r2SCAN gives spinel MgAl₂Se₄ a crystallographic density D_x of 4.20 g/cc, an energy relative to competing phases of 51 meV/atom and a cohesive energy of 3.83 eV per atom.
r2SCAN+U gives iron dititanate (FeTi₂O₅) (Cmcm, No. 63) a V/N of 11.6 A^3/atom. Measurements on it find a volume of 11.62 Å³/atom (diffraction).
HSE06+D3 gives Mg(IO3)2 (P-3) an E_f of -0.79 eV per atom.
r2SCAN gives thortveitite (scandium disilicate) (C2/m, No. 12) a calculated smallest direct band-gap energy E_g,dir of 5.13 eV.
r2SCAN+U gives BaPbV₂O₆ (Pmm2, No. 25) an E_f of -2.45 eV per atom.
r2SCAN+rVV10 predicts that CsSmMnSe₃ (Cmcm, No. 63) has an E_f of -1.69 eV per atom.
DD-RSH-CAM with spin-orbit coupling predicts that NaCaBr₃ (R3̄, No. 148) has a calculated DD-RSH-CAM minimum direct gap minus fundamental gap of 0.00 eV.
r2SCAN gives Co₈Ni₃Cu₃ (R3̄m, No. 166) a V/N of 10.8 A^3/atom.
r2SCAN predicts that K₂CuAlSb₂ (Ibam, No. 72) has an E_f of -0.41 eV per atom.
PBE predicts that barium hydride chloride (BaHCl) (P4/nmm, No. 129) has a net magnetic moment μ of 0.00 μ_B/atom.
r2SCAN gives BaCuP₇ (P2₁, No. 4) an E_f of -0.36 eV per atom.
r2SCAN predicts that CrB3C (Pmn21) has a net magnetic moment μ of 0.00 μ_B/atom.
r2SCAN+rVV10 gives TaTe₂Br₆ (P1̄, No. 2) a V/N of 33.7 A^3/atom. As measured, it has a volume of 32.77 Å³/atom (diffraction).
r2SCAN predicts that gamma-lithium metaborate has a net magnetic moment μ of 0.00 μ_B/atom.
r2SCAN+rVV10 predicts that CsYHgO₃ (Cmcm, No. 63) has a calculated VBM–CBM gap of 2.75 eV.
r2SCAN+U predicts that barium manganate(V) (Ba₃Mn₂O₈) (R3̄m, No. 166) (metal: Li) has an onset voltage of reduction relative to lithium of 3.11 V and a gravimetric lithium storage capacity in the initial reduction step of 27 mAh/g.